InAl₃N₂P₂ [Cm, no. 8] (in the unit cell of InAl₃N₂As₂) was studied in r2SCAN, where its average DOS within approximately ±0.2 eV of the Fermi level equals 0.042 states/eV per atom.
TaZrMo₄ [F-43m, no. 216] (in the unit cell of HfZrMo₄) was studied in r2SCAN, where its softest optical mode frequency at q = 0 (negative if unstable) equals 123.0 cm-1.
Ca₃La₃Rh₃PdPt₂ [C2, no. 5] was studied in HSE06, where its average DOS within approximately ±0.4 eV of the Fermi level equals 0.261 states/eV per atom and its ΔH_mix relative to CaLaRhPt (Amm2) and CaLaRhPd (Amm2) equals -1.992 meV per atom.
Within PBEsol, YNi₃Cu₂ [P6/mmm, no. 191] (under biaxial strain of +1.5% in the (0001) plane) (remark: without LO-TO splitting) is found to have a highest optical phonon frequency at Γ of 320 cm-1.
Within PBEsol, CaTlO6I [P312] is found to have a ΔEf of -1.18 eV atom⁻¹.
Within PET-OMAD-S (machine-learned potential), Nb2MoAl [P42/mmc] is found to have an elastic tensor component C44 of 62.03 GPa, a Poisson's ratio νH in the Hill approximation of 0.307, a longitudinal wave speed cL in a polycrystal of 5.766 km s⁻¹, an isotropic aggregate VS of 3.042 km s⁻¹ and a Debye temperature from elastic constants of 400.0 K.
Ga₃AlN₃Sb [R3m, no. 160] was studied in PBEsol (remark: without LO-TO splitting), where its highest optical phonon frequency at Γ equals 683 cm-1.
Within PBEsol, TiNbNi2Zn2 [P-3m1] (-2% uniaxial strain along [1-100]) (remark: without LO-TO splitting) is found to have a highest optical phonon frequency at Γ of 318 cm-1.
Within HSE12s, NbNiSn [F-43m, no. 216] (1.5 GPa) is found to have a softest optical mode frequency at q = 0 (negative if unstable) of 204.9 cm-1.
β′-MoO₃ was studied in HSE06 (remark: doubtful), where its calculated bandgap equals 2.71 eV. Measurements on MoO3 (Pnma) find an optical gap of 3.05 eV (approximate).
Yb₄AgPt₃Sb₄ [P-43m, no. 215] was studied in LAK (remark: doubtful: it includes the strain energy of another functional's geometry), where its ΔH_mix relative to YbPtSb (F-43m) and YbAgSb (F-43m) equals 8.569 meV per atom.
Within r2SCAN, Mg4ZnS2TeSe2 [Cm] is found to have an average electronic part of the relative permittivity of 4.626 and an orientationally averaged refractive index in the long-wavelength limit of 2.151.
Within r2SCAN+SOC, Nb₅Ru [Cmmm, no. 65] is found to have an average volume per atom of 17.1 Å3/atom.
Within rVV10, Pb2TiS3Se3 [P3m1] (on the lattice of Sn2TiS3Se3) is found to have a softest optical mode frequency at q = 0 (negative if unstable) of 12.27 cm-1.
NbCoPd [Imm2] was studied in HSE06 (remark: doubtful), where its incompressibility equals 211 GPa.
Li3NbS3Te [R3m] (+1% biaxial strain in the (0001) plane) was studied in PBEsol+DMFT, where its largest local d moment surviving at long times in the paramagnet equals 0.061 μ_B and its max. instantaneous d moment equals 1.668 μ_B.
Within r2SCAN, AlCdPt₂In₂ [P-4m2, no. 115] (in the unit cell of MgCdPt₂In₂) (remark: without LO-TO splitting) is found to have a highest optical phonon frequency at Γ of 216 cm-1.
Within HSE06, Ba₂Bi₂O₂Se₃ [C2/m, no. 12] is found to have an average volume per atom of 26.9 Å3/atom. Experimentally, Ba2Bi2O2Se3 (P21/c) has a volume of 26.45 Å³/atom (295 K, diffraction).
AuSn [P6/mmm, no. 191] (in the unit cell of CuSn) was studied in r2SCAN, where its softest optical mode frequency at q = 0 (negative if unstable) equals -98.61 cm-1.
Within HSE12s, Cd₃HgSe₄ [R3m, no. 160] is found to have an average volume per atom of 29.0 Å3/atom.
t-Se (under biaxial strain of -2.25% in the (10-10) plane) was studied in vdW-DF2, where its energy relative to the unstrained structure equals 4.132 meV per atom and its mean biaxial stress (tension positive) equals -0.930 GPa.
Li₆InSn [P-6m2, no. 187] (in the unit cell of Mg₆InSn) was studied in HSE12s, where its calculated bandgap equals 0.00 eV.
KScTi₂O₆ [Imm2, no. 44] was studied in SevenNet-0 (machine-learned potential), where its ΔEf equals -2.94 eV atom⁻¹.
chalcopyrite ZnGeP₂ [I-42d, no. 122] was studied in PBEsol+D3, where its calculated smallest valence-to-conduction band gap at the same k-point equals 1.244 eV. Measurements on it find a smallest direct gap of 2.39 eV (300 K, reflectance spectra).
Ga2AlAsSb2 [I-4m2] (-3% uniaxial strain along [110]) was studied in r2SCAN (remark: without LO-TO splitting), where its highest optical phonon frequency at Γ equals 281 cm-1.
Y₄GaSi₃ [Cm, no. 8] was studied in PBEsol, where its softest optical mode frequency at q = 0 (negative if unstable) equals 107.8 cm-1.
Within PET-OMAD-S (machine-learned potential), Hg₄Zn₂S₃Se₃ [P3m1, no. 156] ((0001) plane strained biaxially by -2.25%, remaining dimensions unchanged) is found to have a softest optical mode frequency at q = 0 (negative if unstable) of 11.96 cm-1.
Sr₂CaZn₃ [P4/mmm, no. 123] was studied in HSE06, where its average DOS within approximately ±0.2 eV of the Fermi level equals 0.603 states/eV per atom.
Within rVV10, GeF4 [I-43m] (at 2 GPa) is found to have an average volume per atom of 14.0 Å3/atom. Measurements on GeF4 (I-43m) at ambient pressure find a volume of 16.50 Å³/atom (diffraction).
ZnMoO4 [P2/c] (+3% uniaxial strain along [001]) was studied in r2SCAN (remark: without LO-TO splitting), where its highest optical phonon frequency at Γ equals 877 cm-1. As measured, unstrained ZnMoO4 (P2/c) has a highest zone-centre phonon of 878 cm⁻¹ (powder, FT-Raman).
Within LDA, Mg₂Cd₃Se₂Te₃ [Imm2, no. 44] (2 GPa) is found to have a calculated bandgap of 0.92 eV.
Within HSE06, BaLa₂Ru [R3m, no. 160] is found to have a ΔEf of -0.19 eV atom⁻¹.